DFT results

In, (0001) film, about 14 Å thick, with Cu for the outermost In; PBE; work function 4.08 eV
WMo (010) surface in Cmmm, 6.7 Å slab; r2SCAN; work function 4.86 eV
YInN2 (110) surface in P4/mmm, 7.1 Å slab; PBEsol; work function 3.75 eV
Pb, (0001) film, about 15 Å thick, with Sb for the outermost Pb; r2SCAN; work function 4.61 eV
NiCuAl2 (100) surface in Imm2, 5.5 Å slab; PBE; work function 4.11 eV
TiVC2 (110) surface in P4/mmm, 8.4 Å slab; PBEsol; work function 4.17 eV
Ni2GeSi (010) surface in P21/m, 6.8 Å slab; PBEsol; work function 4.70 eV
GaVC2 in P3m1, (11-20) surface, 6.7 Å film; PBE; work function 4.14 eV
TaSi3C2Ge2 in P3m1, (11-20) surface, 8.4 Å film; r2SCAN; work function 4.74 eV
RuWN2 in P3m1, (11-20) surface, 7.1 Å film; LDA; work function 4.86 eV
rock-salt YN in Fm-3m, (110) surface, 8.7 Å film; PBEsol; work function 2.68 eV
AlGa2N3 (10-10) surface in P-3m1, 5.2 Å slab; WC; work function 5.21 eV
CaFe2PAs (100) surface in I4mm, 7.8 Å slab; r2SCAN (remark: doubtful); work function 4.20 eV
zinc-blende boron phosphide (110) surface in F-43m, 4.8 Å slab; PBEsol; work function 5.95 eV
BaGa4Sn (11-20) surface in P3m1, 4.8 Å slab; PBEsol; work function 3.65 eV
alpha-iron (110) surface, 8.0 Å slab; PW91; work function 4.84 eV; vs experimental value: work function = 5.12 eV ((110) face)